Calculated properties

With RPBE, we obtain for LiNbO3 (space group R3c) (LiNbO3-type structure) a lattice constant a of 5.250 angstrom and a c-axis length of 14.182 angstrom. As measured, it has a = 5.15, c = 13.86 Å (hexagonal, single crystal).
With r²SCAN, we obtain for Mo3Te4 (space group R-3) a unit-cell parameter a referred to hexagonal axes of 10.368 angstrom and a lattice parameter c (hexagonal setting) of 11.911 angstrom.
With r²SCAN, we obtain for layered hexagonal Al0.83Sc0.17N doped with 12.5 cat% La, held flat (stress-free, Al34Sc8La6N48 SQS supercell, one configuration) (remark: not checked against measurements) an a of 3.518 angstrom and a unit-cell parameter c of 4.368 angstrom.
With r²SCAN+rVV10, we obtain for rutile TiO2 with 2 Al_Ti and 1 V_O per 8-f.u. cell (epitaxial (110) film at a biaxial strain of 0%, most stable of the arrangements tested, Cm phase, in the ideal rutile frame with a ≤ b) (remark: not checked against measurements) a lattice constant a of 4.534 angstrom, a unit-cell edge length b of 4.534 angstrom, a c-axis length of 2.954 angstrom, a formula unit volume Vfu of 30.35 Å3 and a largest cell-angle deviation Δθ_max from 90° of 1.7 deg.
Calculations on wurtzite GaN with Be on 16.7% of the cation sites and Sn on 16.7% of the cation sites (stress-free, one quasi-random Ga32Be8Sn8N48 cell) with r²SCAN+rVV10 (remark: not checked against measurements) yield an a of 3.175 angstrom and a unit-cell parameter c of 5.156 angstrom.
Calculations on rock salt GaN with Sc on 25% of the cation sites (stress-free, one quasi-random Ga36Sc12N48 cell) with r²SCAN yield an a of 4.298 angstrom.
Calculations on layered hexagonal GaN doped with 4.17 cat% B, held flat (on a wurtzite-phase (0001) template at +1% epitaxial strain, single quasirandom Ga46B2N48 supercell) with r²SCAN (remark: not checked against measurements) yield an a of 3.189 angstrom and a unit-cell parameter c of 5.109 angstrom.
Calculations on D022 TaNi3 (space group I4/mmm) with r²SCAN yield a lattice constant a of 3.5992 angstrom and a c-axis length of 7.4149 angstrom. In experiments on it, a = 3.627, c = 7.455 Å (D022).
With RPBE, we obtain for RhZn (space group Pm-3m) a lattice constant a of 3.046 angstrom. As measured, RhZn (Pm-3m) has a = 3.009 Å (X-ray diffraction).
Calculations on nonpolar layered hexagonal Al0.67Sc0.33N in which the layers are held flat, calcium substitutes for 12.5% of the cations and 4.17% of the nitrogen sites are left empty to compensate (stress-free, Al26Sc16Ca6N46 SQS supercell, one configuration) with r²SCAN (remark: not checked against measurements) yield an a of 3.521 angstrom and a unit-cell parameter c of 4.390 angstrom.
Calculations on AlN in the flat-layer P6_3/mmc-type hexagonal structure (planarity imposed), with Zn on 8.33% and V on 4.17% of cation sites (stress-free, Al42Zn4V2N48 SQS supercell, one configuration) with GGA-PBEsol (remark: not checked against measurements) yield an a of 3.308 angstrom and a unit-cell parameter c of 4.198 angstrom.
Calculations on LuAu3Al7 (space group R-3c) with r²SCAN yield a unit-cell parameter a referred to hexagonal axes of 8.018 angstrom and a lattice parameter c (hexagonal setting) of 20.892 angstrom.